According to SOGGA, Nb6ON5 [I4/mmm] has an E_form of -1.1 eV per atom. According to PBEsol, Ag4TaNb3O12 [Im-3m] has an E_form of -1.9 eV per atom. Experimentally, SiO2 (phase not stated) has a formation enthalpy of -911 kJ/mol (298 K, crystalline). According to HSE06, SiO2 [C2/m] (remark: doubtful: it includes the strain energy of another functional's geometry) has an E_form of -2.9 eV per atom. According to r²SCAN, CsMnVCl6 [P312] has an E_form of -1.8 eV per atom. When SnO2 (cassiterite, P42/mnm) is measured, the formation enthalpy is -580.8 kJ/mol (298.15 K). According to PBEsol, SnO2 [P63/mmc] has an E_form of -1.2 eV per atom. As measured, CuInS2 (I-42d) has a formation enthalpy of -221.7 kJ/mol. At the LDA level, chalcopyrite CuInS2 [I-42d] shows an E_form of -0.6 eV per atom. At the PBEsol level, Zn6S5Te [C2] shows an E_form of -0.7 eV per atom. According to PET-OMAD-S+D3(BJ) (machine-learned potential), W3Mo2S10 [Cm] has an E_form of -1.1 eV per atom. According to r²SCAN, BaSr3Ni2O8 [Amm2] (remark: doubtful: it includes the strain energy of another functional's geometry) has an E_form of -2.2 eV per atom. According to LDA, MgAg2SnTe4 [I-42m] (remark: doubtful: it includes the strain energy of another functional's geometry) has an E_form of -0.2 eV per atom. At the r²SCAN level, FeCoPt6 [Fm-3m] shows an E_form of -0.2 eV per atom. According to r2SCAN+rVV10, Rb4NiO4 [C2/m] (remark: doubtful: it includes the strain energy of another functional's geometry) has an E_form of -1.3 eV per atom. At the mBEEF level, Al5GaPAs2Sb3 [Cm] (remark: doubtful: it includes the strain energy of another functional's geometry) shows an E_form of -0.4 eV per atom. At the PBEsol level, HgZn2Te3 [P3m1] shows an E_form of -0.3 eV per atom. According to PBEsol, La6Co2N [C2/m] has an E_form of -0.3 eV per atom. At the SevenNet-l3i5 (machine-learned potential) level, BaPb2Zr3O9 [C2] shows an E_form of -2.7 eV per atom. At the mBEEF level, CsRb2K2LiBi2 [R-3m] shows an E_form of -0.4 eV per atom. According to LDA, Pd8AgZn2 [C2/m] (remark: doubtful: it includes the strain energy of another functional's geometry) has an E_form of -0.2 eV per atom. According to MS-PBEl, Fe4Sb4SeS3 [P1] (remark: doubtful: it includes the strain energy of another functional's geometry) has an E_form of -0.3 eV per atom. According to vdW-DF3-opt2, Cd2SiGePAs3 [P1] has an E_form of -0.1 eV per atom. According to HSE06, B6AlInSb6As2 [Fmm2] (remark: doubtful: it includes the strain energy of another functional's geometry) has an E_form of 0.3 eV per atom. According to optB86b-vdW, MgRuNiAl [F-43m] (remark: doubtful: it includes the strain energy of another functional's geometry) has an E_form of -0.4 eV per atom. At the r²SCAN level, Ba3MoO6 [C2/m] shows an E_form of -2.8 eV per atom. At the HSE06 level, CaNiSiGe2 [I4mm] (remark: doubtful: it includes the strain energy of another functional's geometry) shows an E_form of -0.4 eV per atom. According to r²SCAN, Hg2Zn3Se3Te2 [R3m] has an E_form of -0.5 eV per atom. According to SevenNet-l3i5 (machine-learned potential), Co2Pd7Ni5 [P3m1] has an E_form of 0.1 eV per atom. According to PBEsol, Ag9In5 [P3m1] has an E_form of 0.1 eV per atom. At the vdW-DF2 level, W3PN2 [P-62c] (remark: doubtful: it includes the strain energy of another functional's geometry) shows an E_form of 0.1 eV per atom. At the rVV10 level, TiHfTaSe6 [Cm] shows an E_form of -1.0 eV per atom. At the PBEsol level, K2PbSnAs2 [P3m1] shows an E_form of -0.4 eV per atom. In the lab, Y2O3 (cubic, Ia-3) shows a formation enthalpy of -455.4 kcal/mol (298 K). According to PBEsol, B-type Y2O3 has an E_form of -3.7 eV per atom. According to r²SCAN, KRuPb2O6 [P2_1/c] (remark: doubtful) has an E_form of -1.2 eV per atom.